## CsOsF6 (cesium hexafluoroosmate(V)) (space group R-3, No. 148)
HSE results
maximum atom-resolved spin moment: 1.728 μB

## ordered FeAl0.5Ga1.5O4 (space group R-3m, No. 166)
r²SCAN results
remark: not the ground state
maximum atom-resolved spin moment: 3.405 μB

## CoO6Pt3 (space group Cmmm, No. 65)
AM05+U+SOC results
remark: not the ground state
maximum atom-resolved spin moment: 2.775 μB
maximum magnitude of the site-projected orbital moment: 0.226 μB

## Mn2CoAl (space group F-43m), +1.5% shear strain between [110] and [001]
r²SCAN results
remark: doubtful: the run may have ended in a false, metastable or unconverged electronic or spin state
maximum atom-resolved spin moment: 3.660 μB

## CrLa2MoO8 (space group C2, No. 5), [001] axis strained uniaxially by +1%
TM results
maximum atom-resolved spin moment: 1.678 μB

## MnO3Pt (space group R-3, No. 148)
r²SCAN results
maximum atom-resolved spin moment: 4.182 μB

## Ca2CoO3 (space group P-3m1), on the lattice of Ca2MnO3
HSE results
maximum atom-resolved spin moment: 2.735 μB

## CrMo (space group Fd-3m, No. 227), using the VMo cell parameters
GGA-PBEsol results
maximum atom-resolved spin moment: 0.000 μB

## AuCsMnTe2 (space group Cmme, No. 67)
HSE results
remark: not the ground state
maximum atom-resolved spin moment: 4.653 μB

## AgBr4CoCu (space group I-4, No. 82)
PBE0 results
maximum atom-resolved spin moment: 2.658 μB

## SrMn2P2 (space group P-3m1)
HISS results
remark: doubtful: it relaxed to a cell whose proportions differ from the given one's by over 8%
maximum atom-resolved spin moment: 4.592 μB

## NiO2Sn (space group P63/mmc, No. 194)
r²SCAN results
remark: not the ground state; doubtful: two programs disagree under PBEsol
maximum atom-resolved spin moment: 1.561 μB

## GeMn2S4 (space group I-42m, No. 121), using the Mn2GeSe4 cell parameters
PBEsol+U results
maximum atom-resolved spin moment: 4.449 μB
measured: unstrained GeMn2S4 (orthorhombic, Pnma): ordered moment = 4.7 μB (for Mn, 4.2 K)

## MnNbO6V (space group P1, No. 1), using the CuNbVO6 cell parameters
vdW-DF-C09 results
maximum atom-resolved spin moment: 4.083 μB

## TiNiIrSn (space group I-4m2), on the lattice of TiIrRhSn
HISS results
maximum atom-resolved spin moment: 0.839 μB

## CsErS2 (space group R-3m, No. 166), +2.4% (0001) biaxial strain, out-of-plane dimension fixed
r2SCAN0 results
maximum atom-resolved spin moment: 2.954 μB

## HI2Nd (space group P63/mmc, No. 194), using the LaHI2 cell parameters
HSE06+D3(BJ) results
maximum atom-resolved spin moment: 2.938 μB

## NbSc4Si4V3 (space group I-42m, No. 121)
PBEsol+SOC results
remark: doubtful: the run may have ended in a false, metastable or unconverged electronic or spin state
maximum atom-resolved spin moment: 0.041 μB

## I6MnNa2Sn (space group R3, No. 146)
r²SCAN results
maximum atom-resolved spin moment: 4.641 μB

## Mo3S4Se2 (space group P3m1, No. 156), using the Zr3S4Se2 cell parameters
HSE results
maximum atom-resolved spin moment: 1.870 μB

## rhombohedral lanthanum orthoferrite (space group R-3c, No. 167), +2.4% (0001) biaxial strain, out-of-plane dimension fixed
r²SCAN results
maximum atom-resolved spin moment: 4.092 μB
strain-induced change in total energy: 17.64 meV atom⁻¹
⟨σ∥⟩ (tension positive): 9.366 GPa
measured: unstrained LaFeO3 (orthorhombic perovskite, Pnma): ordered moment = 4.6 μB (for Fe)

## CoNbO3 (space group R-3, No. 148)
rVV10+U results
maximum atom-resolved spin moment: 2.218 μB

## S3TeVW (space group P3m1, No. 156)
HSE06+D3(BJ) results
maximum atom-resolved spin moment: 0.989 μB

## F2Fe2OS2Sr2 (space group I4/mmm, No. 139)
HSE12 results
maximum atom-resolved spin moment: 3.526 μB
measured: ordered moment = 3.3 μB (for Fe, 12 K, neutron powder diffraction)

## CuSeO3 (space group P-1), at 6 GPa
r2SCAN+D3(BJ) results
remark: not the ground state
maximum atom-resolved spin moment: 0.674 μB
measured: CuSeO3 (monoclinic, P21/c) at ambient pressure: ordered moment = 0.46 μB (for Cu, 1.5 K, neutron diffraction)

## CuGdO2 (space group P63/mmc, No. 194), -3% (0001) biaxial strain, out-of-plane dimension fixed
r²SCAN results
maximum atom-resolved spin moment: 6.899 μB
strain-induced change in total energy: 24.03 meV atom⁻¹
⟨σ∥⟩ (tension positive): -8.537 GPa

## Mn2OSe (space group Fdd2, No. 43)
r2SCAN+rVV10 results
maximum atom-resolved spin moment: 4.010 μB

## VFeSb (space group P63/mmc), +3% uniaxial strain along [1-100]
optB86b-vdW results
remark: doubtful
maximum atom-resolved spin moment: 0.000 μB

## Fe3IrN (space group Pm-3m, No. 221)
HSE results
maximum atom-resolved spin moment: 3.097 μB

## Cd2MnS3 (space group P63mc, No. 186), under biaxial strain of +2% in the (11-20) plane
WC results
remark: not the ground state
maximum atom-resolved spin moment: 4.555 μB

## C2CuN2S2 (space group P-1, No. 2)
GGA-PBEsol results
remark: not the ground state
maximum atom-resolved spin moment: 0.457 μB
measured: ordered moment = 0.3 μB (for Cu, at 1.4 K, by neutron diffraction, on a powder)

## HgMn3Te4 (space group R3m, No. 160)
AM05 results
remark: not the ground state
maximum atom-resolved spin moment: 4.337 μB